Calculated properties

Co6Fe3Al2In (space group Immm, orthorhombic), -2.25% uniaxial strain along [100] | r²SCAN | cell volume per atom 12 Å³ per atom
K2NiF4-type Ca2SiO4, at 4 GPa | HSE | cell volume per atom 10 Å³ per atom [lab value: Ca2SiO4 (P21/c) at ambient pressure: volume 12.33 Å³/atom (diffraction)]
CdN3 (space group P21/c, monoclinic), at 8 GPa | HSE06+D3 | cell volume per atom 13 Å³ per atom
Ge2Sb2Se5 (space group P3m1, trigonal) | rev-vdW-DF2 | cell volume per atom 25 Å³ per atom
BiGa2FeO6 (space group R3, rhombohedral) | r²SCAN (remark: not the ground state) | cell volume per atom 11 Å³ per atom
Sr2CuPd3P4 (space group P-4m2, tetragonal) | r²SCAN | cell volume per atom 18 Å³ per atom
TiSi2-type TiGe2, +0.5% biaxial strain in the (010) plane | r²SCAN+SOC | cell volume per atom 16 Å³ per atom [lab value: unstrained TiGe2 (Fddd): volume 15.97 Å³/atom (diffraction)]
C14H9I (space group Pnma, orthorhombic) | vdW-DF3-opt1 | cell volume per atom 11 Å³ per atom [lab value: volume 11.48 Å³/atom (293 K, diffraction)]
ordered OsSbTe0.5S0.5 (space group P-1, triclinic), -1.2% uniaxial strain along [010] | r²SCAN | cell volume per atom 21 Å³ per atom
Li2HgBr4 (space group Fmm2, orthorhombic) | GGA-PBEsol | cell volume per atom 28 Å³ per atom
BaLaS2H (space group P4/nmm, tetragonal) | PET-MAD-S 1.6 (machine-learned potential) | cell volume per atom 25 Å³ per atom
In3AlN3As (space group Pm), -1.2% biaxial strain in the (100) plane | r²SCAN | cell volume per atom 17 Å³ per atom